Computed values

We ran r²SCAN+rVV10 on ordered HgS₀.₅Se₀.₅ [Amm2, No. 38] (with the lattice vectors of Pb₂SSe) and found that its computed band-gap energy is 0.0 eV. When La₃Pb [Pm3̄m, No. 221] is calculated with GGA-PBEsol, the computed band-gap energy is 0.0 eV. When rubidium silicofluoride (Rb₂SiF₆) [Fm3̄m, No. 225] is calculated with GGA-PBEsol, the computed band-gap energy is 7.3 eV. We ran GGA-PBE on CaCoNiP2 [I-4m2] (+1.2% uniaxial strain along [001]) and found that its computed band-gap energy is 0.0 eV. When tellurium-I (under biaxial strain of +1.5% in the (101̄0) plane, other dimensions fixed) is calculated with HSE06+D3(BJ), the computed band-gap energy is 0.6 eV. Measurements on unstrained Te (hexagonal, P3121) find a band gap of 0.34 eV. When iron thiophosphate (FePS₃) [C2/m, No. 12] (biaxial ε_∥ = +2.4%, (001) plane) is calculated with HSE06 (remark: not the ground state), the computed band-gap energy is 2.7 eV. When LiNbS3 [R3c] is calculated with mBJ, the computed band-gap energy is 1.1 eV. We ran GW (G₀W₀@PBE) on beta-beryllium monoxide and found that its computed band-gap energy is 10.0 eV. Experiment gives BeO (wurtzite, P63mc) a band gap of 10.6 eV. When CuAu-ordered GaSb₀.₅As₀.₅ is calculated with PW91, the computed band-gap energy is 0.0 eV. When GaSb0.5As0.5 (alloy, F-43m) is measured, the band gap is 0.81 eV. We ran LDA on AlGaO₃ [R32, No. 155] and found that its computed band-gap energy is 4.2 eV. When AlGaO3 (alloy, R-3c) is measured, the band gap is 6.45 eV (film, XPS energy-loss onset). When ordered Zr₀.₅Hf₀.₅O₂ [P4̄m2, No. 115] (with the lattice vectors of ZrTiO₄) is calculated with r²SCAN, the computed band-gap energy is 4.8 eV. When GaAlNAs [Pmm2] (+5.4% shear strain between [001] and [100]) is calculated with GGA-PBE, the computed band-gap energy is 0.0 eV.